Calculated properties

At the r2SCAN+rVV10 level, RbNa(N3)2 (Pnma) shows an energy of formation of -0.15 eV/atom.
According to r2SCAN+rVV10, w-BN (P63mc) (temperature: 300, grain: 20) has a lattice thermal conductivity in its best direction at 300 K by the Boltzmann equation in r2SCAN of 694.28 W/(m K), a mean lattice thermal conductivity with one isotope of each element at 300 K by the Boltzmann equation in r2SCAN of 1312.15 W/(m K), a share of the heat-carrying phonons' scattering that is by four-phonon collisions at 300 K by the Boltzmann equation in r2SCAN of 1.0 %, a free path beyond which half of the heat is carried at 300 K by the Boltzmann equation in r2SCAN of 283.3 nm, a lattice thermal conductivity along a at 300 K by the Boltzmann equation in r2SCAN of 694.28 W/(m K) and a lattice thermal conductivity along b at 300 K by the Boltzmann equation in r2SCAN of 694.28 W/(m K). In experiments on BN (P63/mmc), the thermal conductivity is 390 W/(m K) (polycrystal, in the basal plane, 295 K, steady state).
According to r2SCAN+rVV10, MgSnTe2 (#186) has a highest zone-centre line's slope with pressure of 5.84 cm⁻¹ per GPa, a highest zone-centre line's Grüneisen parameter of 1.16, a highest Raman-active line's slope with pressure of 6.09 cm⁻¹ per GPa, a least Grüneisen parameter of a zone-centre line above 50 cm⁻¹ of 1.16, a bulk modulus under hydrostatic pressure of 48 GPa and a highest vibration at Γ, without the longitudinal shift of 240 cm⁻¹.
At the HSE06 level, Si2Te3 (#8) shows a calculated band gap of 2.72 eV. Experimentally, Si2Te3 (hexagonal, P-31c) has a band gap of 1.89 eV.
According to r²SCAN, CdZnSb3As (#76) has a bulk modulus of 43 GPa.
According to r2SCAN+rVV10, LiZnTiWO6 (#2) has a bulk modulus of 145 GPa.
At the r²SCAN level, the (21-31) surface of ZrTe (P-6m2) shows a surface energy of 0.95 J/m2.
According to r2SCAN+U, NiGe2SiO7 (#4) (remark: the magnetic order is undecided) has a largest atomic moment of 1.71 μB, a magnetisation of 0.20 T and a lead of parallel spins over the best other order of -0.4 meV per magnetic atom.
According to r²SCAN, KBiTi2O6 (#107) has a net moment of 0.00 μB/atom.
At the strained cells' levels (r2SCAN, without spin-orbit coupling) level, Co4Sn3Ge3Te6 (R-3) (temperature: 300, bands: hse06, carriers: electrons, doping: 19) shows an electrons' deformation potential of 2.2 eV.
According to LDA, RbAuZn (#164) has a bulk modulus of 31 GPa.
At the HSE06 level, Al4Rh2O9 (#182) shows an energy of formation of -2.38 eV/atom.
At the r2SCAN+rVV10 level, BaCdSiS4 (Ama2) shows a least principal strain coefficient in a field along the polar axis of 1.0 pC/N, a largest coupling of a shear thickness vibration of 2.0 %, a largest transverse coefficient e31,f of a clamped film of 0.15 C/m² and a largest harvesting figure e31,f²/ε of 0.3 GPa.
At the r²SCAN level, ferroelectric BaAl2O4 shows an energy of formation of -3.33 eV/atom. In the lab, BaAl2O4 (hexagonal, P63) shows a formation enthalpy of -2324.2 kJ/mol (298 K).
According to r²SCAN, Na4CaCd12In12 (#217) has a calculated band gap of 0.00 eV.
According to r2SCAN+rVV10, Sb3AsO6 (P21) has a shear modulus of 26 GPa and a Young's modulus of 60 GPa.
At the the Boltzmann equation for a metal (on r2SCAN's electron-phonon coupling, with PBEsol's spin-orbit correction) level, CsTi4Ge2Si2Te4 (#35) (spin-orbit: if heavy) shows a phonon-limited resistivity at 300 K in r2SCAN, with any correction for spin-orbit coupling of 28.33 μΩ cm, a phonon-limited resistivity at 300 K along the best direction of 18.76 μΩ cm, a ratio of the highest to the lowest resistivity by direction of 126.73, a mean free path of electrons at 300 K in r2SCAN, with any correction for spin-orbit coupling of 11.3 nm, a Drude lifetime of the electrons at 300 K in r2SCAN, with any correction for spin-orbit coupling of 25.5 fs and a resistivity at 300 K of a square wire 8 nm wide in r2SCAN, with any correction for spin-orbit coupling of 29.9 μΩ cm.
At the r²SCAN level, Ti4N5 (I4/m) shows a contrast of the reflectance between polarisations at 633 nm of 6 points and a redness a* less yellowness b* of -8.0.
At the HSE06 level, Sr3Fe2O5Cl2 (#139) (carriers: holes) (remark: without spin-orbit coupling) shows a hole mass in HSE06, in the lightest direction of 0.67 mₑ, an assured density-of-states mass of the holes in HSE06 of 2.71 mₑ, a complexity factor of the holes in HSE06 of 8.6, an assured complexity factor of the holes in HSE06 of 4.5 and a least vertical distance from the holes' band to the next, near its edge, in HSE06 of 0.00 eV.
At the Boltzmann equation in the hybrid HSE06, with Lu's mass set to 26 level, Lu2Si2O7 (#12) (temperature: 300, mass of: Lu, mass: 26.0) shows a share of the lattice thermal conductivity that is tunnelling between modes at 300 K by the Boltzmann equation in HSE06, with one element's mass changed of 3.62 %, a share of the heat-carrying phonons' scattering that is by four-phonon collisions at 300 K by the Boltzmann equation in HSE06, with one element's mass changed of 12.3 %, a free path beyond which half of the heat is carried at 300 K by the Boltzmann equation in HSE06, with one element's mass changed of 35.6 nm, a lattice thermal conductivity along a at 300 K by the Boltzmann equation in HSE06, with one element's mass changed of 14.26 W/(m K), a lattice thermal conductivity along b at 300 K by the Boltzmann equation in HSE06, with one element's mass changed of 11.35 W/(m K) and a lattice thermal conductivity along c at 300 K by the Boltzmann equation in HSE06, with one element's mass changed of 13.65 W/(m K).
At the r2SCAN+rVV10 level, MgGa2Al4SiN8 (#6) shows a shear modulus of 119 GPa and a Young's modulus of 299 GPa.
According to r²SCAN, Mg3Pb2 (#167) has an energy of formation of -0.07 eV/atom.
At the a fit to the RPA's screening (on r2SCAN's bands) level, LiAlS2 (#115) shows an inverse range of the screening of 1.23 Å⁻¹.
At the r²SCAN level, orthorhombic PbHfO3 (011) (#55) shows a surface energy of 1.09 J/m2.